Computed values

* tungsten sulfoselenide (WSeS) (P-6m2): LDA calculated band gap 0.49 eV; vs measured: WSeS (P3m1): optical gap = 1.89 eV (film, 1 layer, 4 K, reflectance contrast and photoluminescence)
* ZrGeSi4N8 (R3m), +2% (11-20) biaxial strain: HSE06@PBE calculated band gap 2.41 eV